Computed values

r²SCAN predicts that ordered Pd3Cd0.5Zn1.5 [P2_1/m, no. 11] has a surface energy of the lowest termination of the easiest face of 1.33 J/m² and a work function of the lowest termination of the easiest face of 3.78 eV.
band alignment in G0W0 (on r2SCAN's bands) predicts that the (110) surface of MgPo [F-43m] has an electron affinity by G0W0 of 4.03 eV, a barrier for holes from rutile TiO2 by G0W0 of -1.58 eV, a limiting barrier from rutile TiO2 by G0W0 of -1.58 eV and a barrier for electrons from rutile TiO2 by G0W0 at the most stable face of 0.76 eV.
r²SCAN predicts that the intermetallic ZrNbCo4(110) surface [F-43m, no. 216] has a surface energy of 2.5 J/m2.
r²SCAN predicts that the zinc(II) sulfide(11-23) surface [P6_3mc, no. 186] (remark: perhaps lowered by a distortion) has a surface energy of 0.7 J/m2.
r2SCANh gives ordered BeHg0.125Cd0.875Ge2P4 [I-4, no. 82] a volume of 20 Å³/atom.
HSE06+D3 gives Sb3O2F5 [P2/c] an energy of formation of -2.0 eV/atom.
r²SCAN gives the indium tin telluride In2SnTe [I-42d, no. 122] an energy of formation of -0.2 eV/atom.
r²SCAN gives lutetium(III) oxide [Pnma, no. 62] a net moment of 0.0 μB/atom.
r2SCAN+rVV10 gives Bi8ReAs7S24 [P1, no. 1] a volume of 24 Å³/atom.
HSE06 gives Mg3P2 [P-3m1] a net moment of 0.0 μB/atom.
r2SCAN+rVV10 gives the yttrium platinum sulfide Y4PtS2 [Cmcm, no. 63] a bulk modulus of 85 GPa.
r²SCAN gives the yttrium carbide Y4C7 [P2_1/c, no. 14] an energy of formation of -0.4 eV/atom.
r²SCAN gives MgNbN2 [P63/mmc] a density of 5.69 g/cm³, a cohesive energy of 5.55 eV/atom and a states at Fermi level of 0.327 per eV per atom.
r²SCAN gives the (100) surface of zinc-blende GaSb [F-43m] a surface energy of 0.8 J/m2.
HSE06 gives orthorhombic calcium zirconium oxide a volume of 13 Å³/atom. In the lab, CaZrO3 (Pnma) shows a volume of 12.87 Å³/atom (diffraction).
r2SCAN+rVV10 predicts that Sm2MgSe4 [Fd-3m] has a shear modulus of 19 GPa and a Young's modulus of 52 GPa.
r²SCAN gives Sr2RhCu2 [Immm] a mean energy of a set of vacancies of 0.97 eV.
HSE06 predicts that ordered Cd0.25Zn0.75S [P-43m, no. 215] has a calculated band gap of 3.0 eV. As measured, Cd0.25Zn0.75S (alloy, P63mc) has a band gap of 3.2 eV (film, optical absorption).
r²SCAN gives Y2GaTe [Cmcm] a shear modulus of 42 GPa and a Young's modulus of 105 GPa.
the study of a defect (r2SCAN+rVV10, against HSE06's band edges) gives Li in an interstitial position in calcium bismuth oxide Ca2Bi10O17 [P1, no. 1] a defect's formation energy in mid-gap, under the growth that favours it of 0.05 eV and an interstitial's formation energy in mid-gap, from its element of -2.01 eV.
r²SCAN gives the titanium tin oxide Ti2Sn3O10 [P-42_1m, no. 113] a net moment of 0.0 μB/atom.
a hydrogen-like model (on r2SCAN's band mass) predicts that Mg on the Ga site in ordered Ga0.25Al0.75P [P-43m, no. 215] (remark: a hydrogen-like estimate) has a defect's acceptor level, above the valence-band top of 0.12 eV and a defect's deepest level, from the nearer band edge of 0.12 eV.
r²SCAN predicts that the CaBe2Ge2-type LaNi2As2(112) surface has an adsorption energy of O by r2SCAN of -0.49 eV, an adsorption energy of C by r2SCAN of 2.35 eV and an adsorption energy of C less that of O by r2SCAN of 2.84 eV.
r²SCAN predicts that PtGe32Si31 [P-43m, no. 215] has a shear modulus of 43 GPa and a Young's modulus of 111 GPa.